Calculated properties

When tetragonal InAl2P3 (No. 119) is calculated with DFT (PBEsol), the density is 3.296 g/cm³, the mean distance to the nearest neighbour is 2.401 Å, the lattice constant a is 3.963 Å, the lattice constant c is 16.79 Å and the mean distance from the P site to its 4 nearest neighbours is 2.427 Å. We ran DFT (PBEsol) on orthorhombic HfSnO4 (No. 31) and found that its density is 8.137 g/cm³, its mean distance to the nearest neighbour is 2.069 Å, its lattice constant a is 3.203 Å, its lattice constant b is 9.592 Å, its lattice constant c is 4.799 Å and its mean distance from the Hf site to its 6 nearest neighbours is 2.075 Å. When CaHg2Bi2 (P-3m1) is calculated with DFT (PBEsol), the density is 9.561 g/cm³, the mean distance to the nearest neighbour is 3.001 Å, the lattice constant a is 4.919 Å, the lattice constant c is 7.121 Å and the mean distance from the Hg site to its 4 nearest neighbours is 3.012 Å. When Nb6GaPb (Pm-3) is calculated with DFT (PBE), the density is 9.457 g/cm³, the mean distance to the nearest neighbour is 2.638 Å, the lattice constant a is 5.272 Å and the mean distance from the Nb site to its 14 nearest neighbours is 3.064 Å. Experimentally, RuSi (P213) has a density of 8.25 g/cm³ (FeSi type) and a = 4.701 Å (powder). When FeSi-type RuSi (P213) is calculated with DFT (PBE), the density is 8.058 g/cm³, the mean distance to the nearest neighbour is 2.400 Å, the lattice constant a is 4.739 Å and the mean distance from the Ru site to its 13 nearest neighbours is 2.711 Å. In the lab, unstrained TlBr (cubic, Pm-3m) shows a density of 7.4529 g/cm³ (single crystal, 298 K). We ran DFT (PBEsol) on NaCl-type TlBr (-1.2% uniaxial strain along [001]) and found that its density is 6.752 g/cm³, its mean distance to the nearest neighbour is 3.240 Å, its shortest distance from Tl to its first shell of neighbours is 3.240 Å, its longest distance from Tl to its first shell of neighbours is 3.285 Å and its mean transverse strain is 0.158 %. When FePt (tetraferroplatinum, tetragonal, P4/mmm) is measured, the density is 15.16 g/cm³. We ran DFT (PBEsol) on hexagonal FePt (No. 187) and found that its density is 15.45 g/cm³, its mean distance to the nearest neighbour is 2.655 Å, its lattice constant a is 2.689 Å, its lattice constant c is 4.306 Å and its mean distance from the Fe site to its 12 nearest neighbours is 2.672 Å. When cubic MgAg2La (No. 225) is calculated with DFT (PBE), the density is 6.565 g/cm³, the mean distance to the nearest neighbour is 3.146 Å, the lattice constant a is 7.265 Å and the mean distance from the La site to its 8 nearest neighbours is 3.146 Å. We ran DFT (PBEsol) on trigonal HfSiC2 (No. 156) and found that its density is 7.389 g/cm³, its mean distance to the nearest neighbour is 1.980 Å, its lattice constant a is 3.291 Å, its lattice constant c is 11.05 Å and its mean distance from the Hf site to its 4 nearest neighbours is 2.113 Å. We ran DFT (PBEsol) on MnCuTi2O6 (R3) and found that its density is 5.119 g/cm³, its mean distance to the nearest neighbour is 1.910 Å, its lattice constant a is 5.017 Å, its lattice constant c is 13.85 Å and its mean distance from the Cu site to its 6 nearest neighbours is 2.171 Å. We ran DFT (PBEsol) on hexagonal NbC2 (No. 191) and found that its density is 7.445 g/cm³, its mean distance to the nearest neighbour is 1.992 Å, its lattice constant a is 3.120 Å, its lattice constant c is 3.094 Å and its mean distance from the C site to its 3 nearest neighbours is 1.801 Å. We ran DFT (PBEsol) on hexagonal W2Mn3Si (No. 194) (spins alternating (0001) planes) and found that its density is 12.53 g/cm³ and its mean distance to the nearest neighbour is 2.457 Å. When rhombohedral ordered AlAs0.2Sb0.8 (No. 160) is calculated with DFT (PBEsol), the density is 4.129 g/cm³, the mean distance to the nearest neighbour is 2.605 Å, the lattice constant a is 4.296 Å, the lattice constant c is 52.62 Å and the mean distance from the Al site to its 4 nearest neighbours is 2.632 Å. As measured, unstrained AlN (wurtzite, P63mc) has a density of 3.3 g/cm³ (298 K). We ran DFT (PBEsol) on cubic AlN (No. 216) (-1.6% biaxial strain in the (001) plane) and found that its density is 3.296 g/cm³, its mean distance to the nearest neighbour is 1.886 Å, its shortest distance from N to its first shell of neighbours is 1.886 Å, its longest distance from N to its first shell of neighbours is 1.886 Å and its strain normal to the (001) plane is 1.696 %. We ran rev-vdW-DF2 on hexagonal ordered Ge0.5Si0.5N (No. 187) and found that its density is 4.505 g/cm³, its mean distance to the nearest neighbour is 1.834 Å, its lattice constant a is 3.176 Å, its lattice constant c is 5.432 Å and its mean distance from the Ge site to its 3 nearest neighbours is 1.834 Å. When monoclinic ordered Cd0.25Zn0.75O (No. 8) is calculated with DFT (PBEsol), the density is 6.009 g/cm³, the mean distance to the nearest neighbour is 1.996 Å, the lattice constant a is 12.19 Å, the lattice constant b is 3.310 Å, the lattice constant c is 5.767 Å and the β of the conventional cell is 117.8 °. We ran DFT (PBE) on monoclinic PbSi3Ge4 (No. 6) and found that its density is 4.934 g/cm³, its mean distance to the nearest neighbour is 2.468 Å, its lattice constant a is 7.122 Å, its lattice constant b is 4.082 Å, its lattice constant c is 7.146 Å and its β of the conventional cell is 109.5 °. In the lab, Pd (Fm-3m) shows a density of 12 g/cm³ (at STP). When dhcp Pd (No. 194) is calculated with DFT (PBEsol), the density is 12.14 g/cm³, the mean distance to the nearest neighbour is 2.735 Å, the lattice constant a is 2.735 Å, the lattice constant c is 8.988 Å and the mean distance from the Pd site to its 12 nearest neighbours is 2.741 Å. We ran DFT (r2SCAN) on orthorhombic Cu2CoPtAl4 (No. 65) and found that its density is 7.842 g/cm³, its mean distance to the nearest neighbour is 2.528 Å, its lattice constant a is 5.914 Å, its lattice constant b is 11.71 Å, its lattice constant c is 2.990 Å and its mean distance from the Cu site to its 14 nearest neighbours is 2.737 Å. In experiments on unstrained Lu2CdS4 (spinel, Fd-3m), the density is 5.85 g/cm³. We ran DFT (r2SCAN) on Lu2CdS4 thiospinel (-0.8% biaxial strain in the (001) plane) and found that its density is 5.809 g/cm³, its mean distance to the nearest neighbour is 2.585 Å, its shortest distance from Lu to its first shell of neighbours is 2.674 Å, its longest distance from Lu to its first shell of neighbours is 2.683 Å and its strain normal to the (001) plane is 1.009 %. When RbO3 (I4/mcm) is calculated with DFT (PBE), the density is 2.772 g/cm³, the mean distance to the nearest neighbour is 1.792 Å, the lattice constant a is 9.145 Å, the lattice constant c is 7.648 Å and the mean distance from the Rb site to its 8 nearest neighbours is 3.052 Å. We ran DFT (PBE) on trigonal ScCuO2 (No. 156) and found that its density is 4.871 g/cm³, its mean distance to the nearest neighbour is 2.024 Å, its lattice constant a is 3.202 Å, its lattice constant c is 5.393 Å and its mean distance from the O site to its first shell of neighbours is 2.103 Å. When rhombohedral Y2Te2S (No. 166) is calculated with PBE+D3(BJ), the density is 5.351 g/cm³, the mean distance to the nearest neighbour is 2.919 Å, the lattice constant a is 4.116 Å, the lattice constant c is 29.50 Å and the mean distance from the Y site to its 6 nearest neighbours is 2.923 Å. When orthorhombic ScB2P3 (No. 63) is calculated with rev-vdW-DF2, the density is 3.131 g/cm³, the mean distance to the nearest neighbour is 1.963 Å, the lattice constant a is 3.314 Å, the lattice constant b is 20.81 Å, the lattice constant c is 4.906 Å and the mean distance from the Sc site to its 3 nearest neighbours is 2.503 Å.